Computed values

crystal; symmetry; case; method; remark; result; experimental value
TiTaCr₄; F4̄3m; -; DFT (PBEsol); -; density of states within about 0.2 eV of the Fermi level 0.633 states/eV per atom; -
ordered Sr₀.₅Ca₀.₅ScPO; Pm; -; DFT (PBEsol); -; static dielectric constant 12.7; -
Cd₆SeTe₅; P3m1; -; r²SCAN0; -; computed smallest direct gap 2.207 eV; -
beta-LiAl; Fd-3m; +2.25% biaxial strain in the (110) plane; BLYP; -; volume 17.2 Å³/atom; -
ScPtNiSn; F4̄3m; -; DFT (PBEsol); -; bulk modulus 154 GPa; -
NbB₃; R3̄m; -; r²SCAN+SOC; -; density of states within about 0.2 eV of the Fermi level 0.388 states/eV per atom; -
SnGe3; R3m; +1% biaxial strain in the (0001) plane; DFT (r2SCAN); -; strain normal to the (0001) plane -0.397 %; -
Pb₂HgSn₃Se₆; C2/m; -; hybrid DFT (HSE06); -; computed smallest direct gap 0.712 eV; -
Nb₄VMo; P3̄m1; -; DFT (r2SCAN); -; resistivity at 300 K 27.6 μΩ cm; -
Ge₄O₂SBr₂; C2/m; -; MACE-MPA-0 (machine-learned potential); without LO-TO splitting; highest zone-center phonon 482 cm-1; -
Li₅Se; P6̄2m; at the lattice parameters of Ag₅Se; WC; -; computed band gap 0.00 eV; -
Te₄AsP₃Se₂; Cm; -; optPBE-vdW; -; computed band gap 0.24 eV; -
fluorite-type BaF₂; -; +1.6% equibiaxial strain in (110), other strain components zero; GW (G0W0@r²SCAN); -; computed smallest direct gap 9.806 eV; unstrained BaF2 (Fm-3m): smallest direct gap = 11.0 eV (far-UV reflectance)
β-SrCN₂; -; +1.8% shear, axes [112̄0] and [0001]; MN12-SX; -; computed band gap 3.59 eV; -
TaPt₅; Cmmm; external pressure of 4 GPa; DFT (r2SCAN); -; volume 15.3 Å³/atom; -
Hf₂Ir₂BiSb; P4̄m2; -; DFT (PBEsol); -; lowest optical phonon at the zone centre (negative if imaginary) 92.77 cm⁻¹; -
Pt₂Cu₃; R3̄m; biaxial ε∥ = -1.2%, (0001) plane; hybrid DFT (HSE06); -; computed band gap 0.00 eV; -
Ca₂Pb₃Bi₂O₂; P4̄m2; -; vdW-DF-cx; -; "density of states within about 0.2 eV of the Fermi level 0.058 states/eV per atom; shear modulus (Hill average) 19.59 GPa; Young's modulus (Hill average) 52.24 GPa; elastic constant C11 89.35 GPa; elastic constant C12 52.98 GPa; elastic constant C13 36.93 GPa"; -
Ga4AlBN6; R3; at 8 GPa; hybrid DFT (HSE06); without LO-TO splitting; highest zone-center phonon 840 cm-1; -
AuIn3As2Te2; P-4m2; -; DFT (r2SCAN); without LO-TO splitting; highest zone-center phonon 207 cm-1; -
CaLa₂VO₆; R3̄; -; PBEsol+U; -; largest spin moment on one atom 0.946 μB; -
SrCdAg₅; I4̄m2; -; DFT (PBEsol); -; lowest optical phonon at the zone centre (negative if imaginary) 64.49 cm⁻¹; -
ordered CaSn₀.₅Si₀.₅As₂; I4̄; -; r²SCAN+SOC; doubtful: it includes the strain energy of another functional's geometry; formation energy -0.65 eV/atom; -
ordered MgSn₀.₅Ge₀.₅O₃; C2/m; -; DFT (r2SCAN); -; highest zone-centre vibration of the computed cell 715.0 cm⁻¹; -
Ca4SeTe3; Cmmm; -3% uniaxial strain along [010]; hybrid DFT (HSE06); -; computed smallest direct gap 2.255 eV; -
CsNO₃; R32; -; DFT (LDA); without LO-TO splitting; highest zone-center phonon 1396 cm-1; -
ScCdNi₄; F4̄3m; -2% [001] uniaxial strain; MACE-MPA-0 (machine-learned potential); without LO-TO splitting; highest zone-center phonon 283 cm-1; -
CaPtSiN; P4/nmm; -; DFT (r2SCAN); -; "density 7.224 g/cm³; mean distance to the nearest neighbour 2.019 Å; lattice constant a 3.860 Å; lattice constant c 8.554 Å; mean distance from the Pt site to its 4 nearest neighbours 2.423 Å"; -
PbHg₃TeSe₃; Cm; -; evGW0@r²SCAN; -; computed band gap 1.52 eV; -
rhombohedral KNbO3; R3m; -1% biaxial strain in the (11-20) plane; DFT (PBEsol); -; "energy relative to the unstrained cell 2.068 meV/atom; mean in-plane stress, positive in tension -2.624 GPa"; -
ScAgZnAl; F4̄3m; -; DFT (r2SCAN); -; formation energy -0.35 eV/atom; -
Re₃Se₄Te₂; P3̄m1; -; PBEsol+SOC; -; magnetic moment 0.22 μB/atom; -